Calculated properties

r2SCAN meta-GGA run on O8RhSr4V (P4/mmm, #123) finished: net magnetic moment = 0.0 μB/atom
revTPSS run on Ba2FeNbO6 (P4/mmm, #123), at p = 7.5 GPa finished: net magnetic moment = 0.4 μB/atom
GGA-PBE run on CoMn2Ni12Pd (I4/mmm, #139) finished: net magnetic moment = 1.0 μB/atom
DFT-LDA run on L12 FeNi3 (Pm-3m, #221) finished: net magnetic moment = 1.2 μB/atom; vs measured: saturation moment per atom 1.22 μB (single crystal, 300 K, atomically ordered, volume magnetization)
GGA-PBE run on CoFe2Pd (R3m, #160), lattice fixed to that of Fe2CoNi finished: net magnetic moment = 1.7 μB/atom
AM05 run on antiperovskite Co3InN finished: net magnetic moment = 0.5 μB/atom
GGA-PBEsol run on CoFePd2 (Fm-3m, #225) finished: net magnetic moment = 1.4 μB/atom
optB88-vdW run on FePt2Ni (Pmmm) finished: net magnetic moment = 1.0 μB/atom
PBE+U run on MoNi2O6 (P4_2/mnm, #136) finished: net magnetic moment = 0.2 μB/atom
PW91 run on MnNbZr (Imma, #74), uniaxially strained by -0.8% along [001] finished: net magnetic moment = 0.1 μB/atom
PBE+rVV10L run on Co8NbTiW2 (R3m, #160) finished: net magnetic moment = 0.3 μB/atom
GGA-PBEsol run on CoFe2Ni2Pt3 (Pmm2, #25), +1.5% equibiaxial strain in (001) (remark: doubtful) finished: net magnetic moment = 1.3 μB/atom
DFT-LDA run on CoFeNiPt (Pmmm, #47), +4.5% shear, axes [010] and [100] finished: net magnetic moment = 1.3 μB/atom; vs measured: unstrained CoFeNiPt (alloy, Fm-3m): saturation moment per atom 1.452 μB (50 K, isothermal magnetization)
PBE+U run on O13TlV8 (P1, #1) finished: net magnetic moment = 0.0 μB/atom
GGA-PBE run on L10 GaMn (P4/mmm, #123), at p = 9 GPa finished: net magnetic moment = 1.2 μB/atom
GGA-PBE run on Co3CuNi (R3m, #160) finished: net magnetic moment = 1.1 μB/atom
GGA-PBE run on BiFe3GaY (P-6m2, #187) (remark: not the ground state) finished: net magnetic moment = 0.9 μB/atom
AM05 run on CoFeNi5Pd (P4/mmm, #123) finished: net magnetic moment = 1.0 μB/atom
GGA-PBEsol run on CoZn (P-6m2, #187) finished: net magnetic moment = 0.6 μB/atom
DFT-LDA run on Co2RhRu (P3m1, #156), -1.5% equibiaxial strain in (0001) finished: net magnetic moment = 0.7 μB/atom
GGA-PBE run on tetragonal AsCuMn, +1.5% equibiaxial strain in (001) finished: net magnetic moment = 0.0 μB/atom
PBE+U run on Cs3LaV2O8 (P21/m) finished: net magnetic moment = 0.0 μB/atom
DFT-LDA run on Cr2Li3Zn3 (P4mm, #99), +1.5% equibiaxial strain in (001) finished: net magnetic moment = 1.0 μB/atom
PBE+U run on LuO6TeV (P-31c, #163) finished: net magnetic moment = 0.0 μB/atom